Calculated properties

Task: estimate the HSE06 with spin-orbit coupling where it matters, at 300 K result for Ba3Ca2Si2N6 (C2/c).
Answer: m*_DOS,e (HSE06) 0.56 m_0

Q: What does r²SCAN+rVV10 give for monoclinic Pd₄Mg₇Ca₃ (C2/m)?
A: The elongation of the equilibrium morphology is 1.03, the flatness of the Wulff polyhedron is 1.03, the Wulff area fraction of the main facet family is 14 %, the surface energy weighted by Wulff facet area fractions is 0.973 J m⁻², the formation energy of a 5-nanometer particle is -0.298 eV atom⁻¹ and the equilibrium crystal shape (ECS) sphericity Ψ is 0.96.

Q: What does r2SCAN give for BaYCuFeO5 (P4mm)?
A: The cell volume per atom is 13 Å³ per atom.

Q: What does HSE06 give for orthorhombic ZnBaOSe (Cmcm)?
A: The theoretical minimum vertical gap between the valence and conduction bands is 3.00 eV and the theoretical Eg^SOC is 2.96 eV.

Task: estimate the r2SCAN result for triclinic Nb₂₄PdLa₇O₇₂ (P1) (remark: the magnetic order is undecided).
Answer: max. atomic moment 0.44 μ_B and saturation magnetization 0.01 T

Q: What does DD-r²SCANH with spin-orbit coupling give for baddeleyite-type hafnium oxide?
A: The theoretical bandgap is 6.5 eV.
In experiments on it, the band gap is 5.7 eV (monoclinic).

Task: estimate the r²SCAN+U result for monoclinic Al₁₆Ni₇CaO₃₂ (Cm) (remark: the magnetic order is undecided).
Answer: max. atomic moment 1.68 μ_B and saturation magnetization 0.00 T

Q: What does r²SCAN+rVV10 give for cubic AlLa₃Br₃ (Pm3̄m)?
A: The shear modulus G is 26 GPa and the elastic modulus (E) is 65 GPa.

Task: estimate the r2SCAN result for monoclinic HgAg₂Se₂ (P2₁/c).
Answer: cell volume per atom 23 Å³ per atom

Task: estimate the r2SCAN result for orthorhombic Pt₂MnCa₂ (Immm).
Answer: max. atomic moment 4.08 μ_B, saturation magnetization 0.00 T, magnitude of the spin polarization at the Fermi level 0.00 % and min(E_non-FM) − EFM -37 meV per magnetic atom

Q: What does r²SCAN+U give for Cr5N6 (P63/mcm)?
A: The bulk modulus B0 is 226 GPa.

Task: estimate the r2SCAN result for orthorhombic FeTaB (Pnma).
Answer: shear modulus G 187 GPa and elastic modulus (E) 455 GPa

Q: What does a hydrogen-like model (on r²SCAN+rVV10's band mass) give for a sulfur-for-bismuth substitution (SBi) in tetragonal Bi₂Ba₄O (I4mm) (remark: a hydrogen-like estimate)?
A: The depth of the deepest CTL from the closest band edge (HSE06 hybrid functional) is 0.01 eV and the HSE06 sulfur donor ionization energy is 0.01 eV.

Task: estimate the HSE06 result for orthorhombic SnTi₂CaO₆ (Pmn2₁).
Answer: theoretical minimum vertical gap between the valence and conduction bands 2.07 eV

Task: estimate the DD-RSH-CAM with spin-orbit coupling result for tetragonal ZnRb₂GeTe₄ (I4̄2m).
Answer: theoretical Eg^dir − Eg (DD-RSH-CAM) 0.50 eV

Task: estimate the r2SCAN result for orthorhombic IrFeMg(121) (Imma).
Answer: surface formation energy 1.9 J m⁻²

Task: estimate the r2SCAN result for Rb2Nb3F9 (C2/m).
Answer: enthalpy of formation -3.0 eV atom⁻¹

Task: estimate the RPBE result for tetragonal Pd₈Fe(301) (I4/mmm) (slab: large).
Answer: ΔE_C (RPBE) 2.512 eV, RPBE Ead(CH₃) 0.96 eV and RPBE adsorption energy of C relative to that of CH₃ 1.55 eV

Task: estimate the DD-RSH-CAM result for monoclinic SmSr₂SbO₆ (P2₁/c) (remark: 4f levels left out).
Answer: theoretical Eg^dir − Eg (DD-RSH-CAM) 0.14 eV

Task: estimate the r2SCAN result for a dilute Sn impurity in orthorhombic palladium monosilicide.
Answer: solution energy of Sn on the Si site 0.52 eV, heat of solution of tin on the silicon sublattice at the solubility limit 0.52 eV and relaxation volume of Sn on the Si site 8.7 Å3

Q: What does HSE06 give for trigonal Ba₂₄Te₁₅SeO₇₂ (P3m1)?
A: The theoretical Eg^SOC is 4.38 eV.

Q: What does HSE06 give for half-Heusler MgLiAs?
A: The theoretical minimum vertical gap between the valence and conduction bands is 2.52 eV and the theoretical Eg^SOC is 1.84 eV.

Task: estimate the r2SCAN result for rhombohedral Hf₃O(0001) (R3̄c).
Answer: surface formation energy 2.0 J m⁻²

Q: What does a hydrogen-like model (on r²SCAN's band mass) give for an yttrium-for-calcium substitution (YCa) in triclinic ZrCa₄N₄ (P1̄) (remark: a hydrogen-like estimate)?
A: The EC − ED (HSE06) is 0.03 eV and the depth of the deepest CTL from the closest band edge (HSE06 hybrid functional) is 0.03 eV.

Q: What does r2SCAN give for a dilute Mo impurity in orthorhombic Ta₄SiC₂ (Cmcm)?
A: The E_sol(Mo) is -0.17 eV, the enthalpy of solution of Mo at saturation is 0.80 eV and the ΔV per Mo atom is -2.2 Å3.

Q: What does r²SCAN+rVV10 give for the (010) surface of LiAlTeSe (Pna21)?
A: The semilocal ionisation potential IP = E_vac − EV is 6.15 eV and the EA (semi-local DFT) is 2.98 eV.

Task: estimate the r²SCAN+rVV10 result for ScTe2 (Pnma).
Answer: enthalpy of formation -1.1 eV atom⁻¹

Q: What does a hydrogen-like model (on r²SCAN's band mass) give for a magnesium interstitial defect (Mgᵢ) in zincblende gallium arsenide (F4̄3m) (remark: a hydrogen-like estimate)?
A: The DD-RSH-CAM donor transition level below the conduction band minimum is 0.01 eV and the min(ET − EV, EC − ET) for the deepest defect level in DD-RSH-CAM is 0.02 eV.

Task: estimate the r2SCAN result for monoclinic AlMgLiSe₃ (Cc).
Answer: theoretical density 3.36 g cm⁻³, decomposition energy (negative if stable) 14 meV atom⁻¹ and cohesive energy Ec 3.73 eV atom⁻¹

Q: What does DD-r²SCANH give for Sc2Si3O9 (P63/mcm)?
A: The theoretical bandgap is 7.7 eV.

Q: What does r²SCAN+U give for orthorhombic chromium vanadate (Cmcm)?
A: The cell volume per atom is 12 Å³ per atom.
As measured, it has a volume of 11.38 Å³/atom (diffraction).

Q: What does r²SCAN+U+rVV10 give for hexagonal RhAgO₂ (P6₃/mmc)?
A: The bulk modulus B0 is 170 GPa.